| crystal | space group | case | functional | remark | result | experiment |
|---|---|---|---|---|---|---|
| ZrPtSi | Pnma | - | HSE06 | - | computed band gap 0.00 eV | - |
| MoMnB2 (molybdenum manganese boride) | No. 109 | - | LDA | - | magnetic moment 0.42 μB/atom | - |
| Ge2Sb2Te5 | No. 8 | uniaxial strain ε = -1.5% along [001] | r2SCAN | - | volume 31.5 Å³/atom | - |
| Sr2AlNbO6 (strontium aluminum niobium oxide) | No. 123 | lattice fixed to that of Sr2FeNbO6 | r2SCAN | - | mean distance to the nearest neighbour 2.115 Å; mean distance from the Al site to its 6 nearest neighbours 2.000 Å | - |
| wurtzite MgO | - | uniaxial strain ε = +0.8% along [11-20] | PBEsol | - | computed band gap 3.32 eV | unstrained MgO (Fm-3m): band gap 7.7 eV (direct, optical) |
| alpha-B6O | - | uniaxial strain ∥ [1-100]: +1.6%, transverse dimensions constant | PBEsol | without LO-TO splitting | highest zone-center phonon 1132 cm-1 | - |
| TaVO5 (tantalum vanadium oxide) | No. 11 | biaxially strained by +1.2% in the (001) plane | PET-OMAD-S+D3(BJ) (machine-learned potential) | - | volume 11.5 Å³/atom | unstrained TaVO5 (Pnma): volume 16.19 Å³/atom (diffraction) |
| CoCuGaSb (cobalt copper gallium antimonide) | No. 26 | - | SevenNet-l3i5 (machine-learned potential) | - | shear modulus (Hill average) 18.37 GPa; Young's modulus (Hill average) 51.75 GPa | - |